formula & space group & system & lab value & functional & remark & result \\
\hline
Cd$_2$HgTeSe$_2$ & Cm, no. 8 & - & - & r2SCAN & - & lattice constant a 7.707 Å; lattice constant b 4.455 Å; lattice constant c 10.89 Å; density 6.316 g/cm³; mean distance to the nearest neighbour 2.692 Å; mean distance from Te to its 4 nearest neighbours 2.802 Å \\
PdZrTe$_4$ & P$\bar{3}$m1, no. 164 & - & - & PBEsol & - & calculated band gap 0.00 eV \\
AuCsF$_6$ & R$\bar{3}$, no. 148 & (10$\bar{1}$0)-plane biaxial strain: -3% & unstrained AuCsF6 (R-3): highest zone-centre phonon = 640 cm⁻¹ (powder, infrared absorption) & r2SCAN & without LO-TO splitting & highest zone-center phonon 627 cm⁻¹ \\
VZnAgO$_4$ & I$\bar{4}$, no. 82 & (100)-plane biaxial strain: +0.8% & - & r2SCAN & without LO-TO splitting & highest zone-center phonon 850 cm⁻¹ \\